{"compound": "cubic zinc disulfide", "space_group": "Pa-3, no. 205", "method": "rev-vdW-DF2", "average volume per atom [Å³/atom]": 17.6}
{"compound": "wolframite-type indium niobate", "method": "GGA-PBEsol", "incompressibility [GPa]": 174, "measured": "bulk modulus = 179 GPa (wolframite)"}
{"compound": "Ca4GdO(BO3)3", "space_group": "Cm", "method": "LAK", "spin contribution to the Gd magnetic moment [μ_B]": 6.90}
{"compound": "iridarsenite (iridium diarsenide)", "method": "r2SCAN0", "calculated minimum direct band gap [eV]": 2.43}
{"compound": "samarium aluminate perovskite", "method": "DFT-LDA", "shear modulus (isotropic average) [GPa]": 123, "effective isotropic Young modulus Y [GPa]": 308, "orientation-averaged Poisson's ratio": 0.251, "C11 [GPa]": 312, "C12 [GPa]": 108, "C13 [GPa]": 132, "measured": "shear modulus = 123 GPa (perovskite, isotropic aggregate)"}
{"compound": "triclinic K2Mn(SO4)2·2H2O", "space_group": "P-1, no. 2", "method": "PBE0", "average volume per atom [Å³/atom]": 12.2, "measured": "volume = 11.94 Å³/atom (diffraction)"}
{"compound": "NiSO4·H2O", "space_group": "C2/c", "method": "DFT-LDA", "shear modulus (isotropic average) [GPa]": 38.7, "effective isotropic Young modulus Y [GPa]": 100, "orientation-averaged Poisson's ratio": 0.298, "C11 [GPa]": 217, "C12 [GPa]": 85.0, "C13 [GPa]": 54.5}
{"compound": "rhombohedral KBiSe2", "space_group": "R-3m, no. 166", "method": "vdW-DF3-opt2", "average volume per atom [Å³/atom]": 30.0, "measured": "volume = 30.22 Å³/atom (298 K, diffraction)"}
{"compound": "LiNiPO4", "space_group": "Pnma", "method": "r2SCAN+U", "remark": "the highest polar mode's", "TO phonon wavenumber at the Brillouin zone centre [cm^-1]": 1139}
{"compound": "NaVSi2O6 pyroxene", "method": "SCAN", "E_form [eV per atom]": -2.87}
{"compound": "rock-salt HfC", "space_group": "Fm-3m", "method": "GGA-PBEsol", "incompressibility [GPa]": 249, "measured": "bulk modulus = 242 GPa (B1 NaCl, 298 K)"}
{"compound": "211 MAX phase vanadium aluminum carbide", "method": "revTPSS", "E_form [eV per atom]": -0.57, "measured": "formation enthalpy = -188 kJ/mol (give or take 0.037, at 298 K, from a reaction's equilibrium temperature)"}